Simulation summary

Li3La3SnSi2 [P-62m]; r²SCAN; formation energy -0.68 eV/atom
MnO3Cl [Cmc21]; PBE; density 1.94 g/cm³; energy above competing phases 14 meV/atom; cohesive energy 3.93 eV/atom
AlSrSiH [P3m1]; r2SCANh; calculated least direct gap 1.89 eV; density 3.13 g/cm³; energy above competing phases -55 meV/atom
InCuRb2Cl6 [Fmm2]; r2SCAN+rVV10; formation energy -1.64 eV/atom
MnRbSb [P4/nmm]; r2SCAN+rVV10; density 4.68 g/cm³; energy above competing phases -103 meV/atom; cohesive energy 2.89 eV/atom
WSi2N4 [P63/mmc]; r2SCAN+rVV10; shear modulus 102 GPa; Young's modulus 248 GPa
Ti6Cd13LiCl38 [R-3]; r²SCAN; volume 25.0 Å³/atom
LiMgSbO4 [P2/c]; PBE; formation energy -1.92 eV/atom
Al2BeC2 [I-42d]; r²SCAN; formation energy -0.24 eV/atom
TcMnI6 [P-31m]; r2SCAN+U+rVV10; calculated least direct gap 0.95 eV
wulfenite (MoPbO4) [I41/a]; PBEsol; mean linear thermal expansion at 300 K in the full quasi-harmonic approximation by PBEsol 20.4 10⁻⁶/K; share of the other modes' expansion at 300 K that stiffening modes cancel, by PBEsol 0.0 %; vs experiment: linear thermal expansion coefficient 18.7 10⁻⁶/K (powder, 298 to 1173 K, high-temperature X-ray diffraction)
Zr2LaF11 [Ibam]; PBE0; calculated band gap 9.13 eV
AcRa2SbO6 [R-3]; HSE06; formation energy -2.55 eV/atom
double perovskite WMgBa2O6; PBE; formation energy -2.74 eV/atom
AlMgLiF6 [P42nm]; HSE06; volume 10.1 Å³/atom
FeNiNaO4 [Pm]; r²SCAN (remark: the magnetic order is undecided); net magnetic moment 0.43 μB/atom
monoclinic MnCoLa2O6; HSE06; net magnetic moment 0.60 μB/atom; vs experiment: saturation moment per atom 0.568 μB (powder, 5 K, vibrating-sample magnetometry at 5 T)
Re2V5B8 [Immm]; PBE; formation energy -0.69 eV/atom
HgCs2F4 [I4/mmm]; r²SCAN; shear modulus 11 GPa; Young's modulus 30 GPa
Nb2LaRb2O7Cl [P4/mmm]; r²SCAN; net magnetic moment 0.00 μB/atom
Ru4FeSi3 [Im-3m]; r2SCAN+rVV10; volume 12.4 Å³/atom
Ga3AgTe5 [P1]; HSE06; calculated least direct gap 1.54 eV; density 5.63 g/cm³; energy above competing phases -3 meV/atom
FeKBr4 [I41/a]; r2SCAN+rVV10; net magnetic moment 0.00 μB/atom
Ti2Cu2Be15 [R-3m]; r²SCAN; volume 9.2 Å³/atom